Task: estimate the B3PW91 result for SnGe3 in P-6m2 (+1% biaxial strain in the (0001) plane) (remark: doubtful).
Answer: calculated lowest direct band-gap energy E_dir 0.468 eV

In experiments on In0.5Ga0.5N (alloy, wurtzite, P63mc), the band gap is 1.75 eV (film, 295 K, optical absorption).
Task: estimate the B3LYP result for InGaN2 in P-4m2.
Answer: calculated lowest direct band-gap energy E_dir 1.652 eV

Q: What does DFT-PBEsol give for Ba3Pb3V4S16 in C2/m?
A: The calculated lowest direct band-gap energy E_dir is 0.986 eV.

Q: What does PBE0 give for NaY2CuS4 in Cmcm ([001] axis strained by +1.5%, remaining dimensions unchanged)?
A: The calculated lowest direct band-gap energy E_dir is 2.667 eV.

As measured, BiSeI (Pnma) has a smallest direct gap of 1.39 eV (film, room-temperature photoluminescence peak).
Q: What does PBE+D3(BJ) give for BiSeI (bismuth selenoiodide) in Pnma (uniaxially strained by -0.8% along [010])?
A: The calculated lowest direct band-gap energy E_dir is 1.494 eV.

Task: estimate the HSE06@PBE result for GeSiO4 in Pmn21.
Answer: calculated lowest direct band-gap energy E_dir 4.875 eV

In experiments on unstrained ZnS (zincblende, F-43m), the band gap is 3.66 eV (300 K, direct).
Q: What does hybrid DFT (HSE06) give for sphalerite (zinc sulphide) (-3.6% biaxial (001) strain at constant perpendicular cell length)?
A: The calculated lowest direct band-gap energy E_dir is 3.776 eV.

Task: estimate the HSE06@PBE result for YAl4BN6 in P3m1 (at 3 GPa).
Answer: calculated lowest direct band-gap energy E_dir 3.921 eV

Task: estimate the mBJ result for LuNbO4 (lutetium niobate) in P-4m2.
Answer: calculated lowest direct band-gap energy E_dir 2.630 eV

Experimentally, BN (hexagonal (h-BN), P63/mmc) has a smallest direct gap of 6.45 eV (film, doped, 300 K, photocurrent excitation spectroscopy).
Q: What does HSE06@PBE give for BN (boron nitride) in P-6m2 ((0001) in-plane biaxial strain of -2.4%)?
A: The calculated lowest direct band-gap energy E_dir is 6.039 eV.

As measured, unstrained BaTiO3 (Pm-3m) has a band gap of 3.41 eV (thermal gap from high-temperature equilibrium conductivity (above 600 C), conductivity minimum vs PO2).
Q: What does RPBE give for cubic BTO ((001) in-plane biaxial strain of +1.6%)?
A: The calculated lowest direct band-gap energy E_dir is 1.848 eV.

Q: What does hybrid DFT (HSE06) give for a nanosheet of InAlO3 (fixed GaAlO3 cell)?
A: The calculated lowest direct band-gap energy E_dir is 2.772 eV.

Task: estimate the DFT-PBE result for KAg2AsO4 in I-42m (+1.5% uniaxial strain along [110]).
Answer: calculated lowest direct band-gap energy E_dir 0.981 eV

Task: estimate the HSE06@PBE result for a nanosheet of Ga2TeSe.
Answer: calculated lowest direct band-gap energy E_dir 1.974 eV

Task: estimate the HSE06@PBE result for a nanosheet of CdI2 (cadmium iodide).
Answer: calculated lowest direct band-gap energy E_dir 3.566 eV

Task: estimate the DFT (r2SCAN) result for a nanosheet of ZnI2 (zinc iodide).
Answer: calculated lowest direct band-gap energy E_dir 3.402 eV

Task: estimate the DFT (r2SCAN) result for Ta3NbO10 in Pm.
Answer: calculated lowest direct band-gap energy E_dir 3.202 eV

Q: What does DFT-PBE give for Y2Sc2InN5 in R3m?
A: The calculated lowest direct band-gap energy E_dir is 1.210 eV.

Task: estimate the WC result for HfZrS4 in P2/m (-1% biaxial strain in the (100) plane).
Answer: calculated lowest direct band-gap energy E_dir 0.811 eV

Experiment gives unstrained HfO2 (monoclinic, P21/c) a smallest direct gap of 5.61 eV (powder, 300 K, diffuse reflectance).
Task: estimate the HSE06@PBE result for baddeleyite-type hafnia ((001) in-plane biaxial strain of +3%).
Answer: calculated lowest direct band-gap energy E_dir 5.837 eV

Task: estimate the HSE06@PBE result for a nanosheet of MoSSe.
Answer: calculated lowest direct band-gap energy E_dir 2.111 eV

Q: What does PBE0 give for Mg3Al2N4 in C2/c (uniaxially strained by -1.5% along [001])?
A: The calculated lowest direct band-gap energy E_dir is 4.676 eV.

Task: estimate the DFT-PBEsol result for Mg2CrSeO8 in Amm2 (on the lattice of Mg2CrWO8).
Answer: calculated lowest direct band-gap energy E_dir 2.551 eV

Task: estimate the HSE06@PBE result for Ba3P4 in Fdd2 (on the lattice of Sr3P4).
Answer: calculated lowest direct band-gap energy E_dir 0.749 eV